MgB2GeO6 (space group R-3) was studied in PBEsol, where its optical absorption threshold at 10 per micron equals 5.587 eV, its R(589 nm) equals 9.424 %, its index of refraction n for 589 nm light equals 1.886, its imaginary refractive index (589 nm) equals 0.000, its index of refraction n for 193 nm light equals 2.245 and its imaginary refractive index (193 nm) equals 0.418.
Within r2SCAN, Ga2Al4As3Sb3 (space group P3m1) is found to have an optical absorption threshold at 10 per micron of 2.189 eV, a R(589 nm) of 35.13 %, an index of refraction n for 589 nm light of 3.869, an imaginary refractive index (589 nm) of 0.391, an index of refraction n for 193 nm light of 1.101 and an imaginary refractive index (193 nm) of 2.539.
Within GW (G0W0 from HSE06), lead zirconate titanate 50/50 (space group P4/mmm) is found to have an optical absorption threshold at 10 per micron of 4.634 eV, a R(589 nm) of 17.83 %, an index of refraction n for 589 nm light of 2.462, an imaginary refractive index (589 nm) of 0.000, an index of refraction n for 193 nm light of 2.941 and an imaginary refractive index (193 nm) of 1.439. When PbZr0.5Ti0.5O3 (alloy, P4mm) is measured, the refractive index is 2.54 (film, ellipsometry at 633 nm).
Within HSE06, Ba2SnO4 (space group Fddd) is found to have an optical absorption threshold at 10 per micron of 5.152 eV, a R(589 nm) of 8.666 %, an index of refraction n for 589 nm light of 1.834, an imaginary refractive index (589 nm) of 0.000, an index of refraction n for 193 nm light of 1.931 and an imaginary refractive index (193 nm) of 0.645.
Within mTASK, Na2CdBr4 (space group Cmmm) ([001] axis strained uniaxially by -1.5%) is found to have an optical absorption threshold at 10 per micron of 5.914 eV, a R(589 nm) of 5.458 %, an index of refraction n for 589 nm light of 1.610, an imaginary refractive index (589 nm) of 0.000, an index of refraction n for 193 nm light of 2.015 and an imaginary refractive index (193 nm) of 0.307.
NaCdF3 (space group R3c) (+2% [11-20] uniaxial strain, lateral dimensions fixed) was studied in PBEsol, where its optical absorption threshold at 10 per micron equals 4.779 eV, its R(589 nm) equals 4.393 %, its index of refraction n for 589 nm light equals 1.530, its imaginary refractive index (589 nm) equals 0.000, its index of refraction n for 193 nm light equals 1.582 and its imaginary refractive index (193 nm) equals 0.492.
Within HSE06, Ca2TeSe2 (space group I4/mmm) (same cell size and shape as Ba2TeSe2) is found to have an optical absorption threshold at 10 per micron of 2.898 eV, a R(589 nm) of 22.33 %, an index of refraction n for 589 nm light of 2.792, an imaginary refractive index (589 nm) of 0.029, an index of refraction n for 193 nm light of 1.662 and an imaginary refractive index (193 nm) of 1.526.
CdZnTe2 (space group P-4m2) (+2% uniaxial strain along [110]) was studied in HSE06, where its optical absorption threshold at 10 per micron equals 2.991 eV, its R(589 nm) equals 24.71 %, its index of refraction n for 589 nm light equals 2.970, its imaginary refractive index (589 nm) equals 0.141, its index of refraction n for 193 nm light equals 1.979 and its imaginary refractive index (193 nm) equals 1.885.
Sb2S3 (space group P21/m) was studied in rev-vdW-DF2, where its optical absorption threshold at 10 per micron equals 1.409 eV, its R(589 nm) equals 51.32 %, its index of refraction n for 589 nm light equals 4.905, its imaginary refractive index (589 nm) equals 2.331, its index of refraction n for 193 nm light equals 1.141 and its imaginary refractive index (193 nm) equals 1.810. Measurements on Sb2S3 (amorphous) find a refractive index of 3.148 (at 633 nm, ellipsometry).
Within MS-PBEl, HfTa2WO10 (space group P4) (10 GPa) is found to have an optical absorption threshold at 10 per micron of 4.002 eV, a R(589 nm) of 16.50 %, an index of refraction n for 589 nm light of 2.368, an imaginary refractive index (589 nm) of 0.000, an index of refraction n for 193 nm light of 2.538 and an imaginary refractive index (193 nm) of 1.208.
Within HLE17, osmium tetraoxide (space group C2/c) (1.5 GPa) is found to have an optical absorption threshold at 10 per micron of 3.269 eV, a R(589 nm) of 18.44 %, an index of refraction n for 589 nm light of 2.505, an imaginary refractive index (589 nm) of 0.000, an index of refraction n for 193 nm light of 1.946 and an imaginary refractive index (193 nm) of 1.094.
Within PBEsol, ordered AlSb0.5P0.5 (space group I-42d) is found to have an optical absorption threshold at 10 per micron of 2.223 eV, a R(589 nm) of 35.74 %, an index of refraction n for 589 nm light of 3.936, an imaginary refractive index (589 nm) of 0.368, an index of refraction n for 193 nm light of 0.965 and an imaginary refractive index (193 nm) of 2.497.
SnGe2SiTe8 (space group P-4) was studied in r2SCAN (remark: doubtful: it relaxed to a cell whose proportions differ from the given one's by over 8%), where its optical absorption threshold at 10 per micron equals 1.696 eV, its R(589 nm) equals 34.38 %, its index of refraction n for 589 nm light equals 3.438, its imaginary refractive index (589 nm) equals 1.123, its index of refraction n for 193 nm light equals 1.427 and its imaginary refractive index (193 nm) equals 1.847.
HgGeS (space group P3m1) was studied in LDA, where its optical absorption threshold at 10 per micron equals 1.429 eV, its R(589 nm) equals 40.84 %, its index of refraction n for 589 nm light equals 3.644, its imaginary refractive index (589 nm) equals 1.752, its index of refraction n for 193 nm light equals 1.264 and its imaginary refractive index (193 nm) equals 2.131.
Within sX-LDA, BaSrO4 (space group C2/m) (at 8 GPa) is found to have an optical absorption threshold at 10 per micron of 7.715 eV, a R(589 nm) of 9.523 %, an index of refraction n for 589 nm light of 1.893, an imaginary refractive index (589 nm) of 0.000, an index of refraction n for 193 nm light of 2.115 and an imaginary refractive index (193 nm) of 0.034.
Within HSE06, PbMgSe2 (space group Pmc21) (on the lattice of PbCdSe2) is found to have an optical absorption threshold at 10 per micron of 3.298 eV, a R(589 nm) of 18.97 %, an index of refraction n for 589 nm light of 2.543, an imaginary refractive index (589 nm) of 0.000, an index of refraction n for 193 nm light of 1.797 and an imaginary refractive index (193 nm) of 1.610.